{"compound": "Ba5Co5O14", "space_group": "C2", "system": "pH: 14", "method": "a Pourbaix diagram (r²SCAN+U, with tabulated energies of ions and oxides)", "Pourbaix decomposition energy at pH 14 and 1.23 V [eV per atom]": 0.18, "fraction of non-O, non-H atoms dissolved or released as gas at pH 14 and 1.23 V [%]": 50, "volume of O-bearing solid corrosion products normalized to the volume of material consumed (pH 14, 1.23 V)": 0.5}